DFT results

NbHfN2 in P-6m2, No. 187
functional: PBEsol
unit-cell parameter a: 3.021 Å
unit-cell parameter c: 5.493 Å
calculated density: 11.45 g/cm³
mean nearest-neighbour distance: 2.209 Å
minimum first-shell coordination distance d_min of Hf: 2.242 Å
longest Hf–X distance (X = first-shell neighbor): 2.242 Å

IrRu in Pm-3m, No. 221
functional: r2SCAN
density of states within about 0.2 eV of the Fermi energy: 1.146 states/eV per atom
avg. Fermi velocity vF: 5.642 10⁵ m/s
spin polarization P close to the Fermi level: -24.80 %
largest on-site spin moment: 1.413 Bohr magnetons

Ga2NP in P3m1, No. 156
functional: MACE-MPA-0 (machine-learned potential)
isotropic shear modulus μ (Hill approximation): 36.16 GPa
E_Hill: 92.04 GPa
elastic stiffness constant C11: 115.3 GPa
elastic stiffness constant C12: 40.04 GPa
elastic stiffness constant C13: 40.32 GPa
elastic stiffness constant C33: 137.0 GPa

RuNbO4 in Cmmm, +3.6% uniaxial strain along [100]
functional: MACE-MPA-0 (machine-learned potential)
ΔE vs. the undeformed cell: 11.34 meV per atom
σ_uniaxial (tensile > 0): 8.632 GPa

CrMn2ScN in P4/mmm
functional: rSCAN
net magnetic moment μ: 0.79 μB per atom

rhombohedral molybdenum disulphide, -3% (0001) biaxial strain
functional: PBE
theoretical energy gap: 0.87 eV

In2SbBi in P4mm
functional: LDA
bulk modulus K: 42 GPa

orthorhombic tridymite (SiO2) in C2221, -2.4% biaxial strain in the (001) plane
functional: PBE
unit-cell parameter a: 4.927 Å
b: 8.709 Å
unit-cell parameter c: 8.392 Å
calculated density: 2.216 g/cm³
mean nearest-neighbour distance: 1.620 Å
minimum first-shell coordination distance d_min of Si: 1.615 Å
expt.: SiO2 (C2221): a = 5.034, b = 8.755, c = 8.212 Å (diffraction, on the paper's own axes); unstrained SiO2 (α-tridymite, C2221): density = 2.26 g/cm³ (natural mineral)

ordered Hf0.75Zr0.25N in Pm-3m, No. 221
functional: PBE
lowest optical-branch frequency at the BZ center (negative for an imaginary mode): 142.6 1/cm

ZnMg2O3 in P-3m1, No. 164, under uniaxial strain of +2% in the [0001] direction, other dimensions fixed
functional: PBE
mean nearest-neighbour distance: 2.142 Å
minimum first-shell coordination distance d_min of Zn: 2.183 Å
longest Zn–X distance (X = first-shell neighbor): 2.183 Å

Bi4GaEu in Pnma, No. 62
functional: PBE+U
net magnetic moment μ: 1.20 μB per atom

ReTaS2Te2 in P3m1, No. 156, +0.75% (0001) biaxial strain
functional: LDA
density of states within about 0.2 eV of the Fermi energy: 0.849 states/eV per atom